Simulation summary

| crystal | symmetry | experiment | functional | enthalpy of formation [eV/atom] |
|---|---|---|---|---|
| Nb3ICl6 | I4/mmm | - | r2SCAN+rVV10 | -1.42 |
| Cd2S2O7 | Pm | - | r2SCAN | -1.43 |
| AlMoB | Cmcm | formation enthalpy = -132 kJ/mol (layered orthorhombic AlMoB, ceramic, 298 K, thermal analysis and calorimetry with literature data for MoB and Al) | PBE | -0.06 |
| Au2Cu2Ba3 | Imm2 | - | PBE | -0.41 |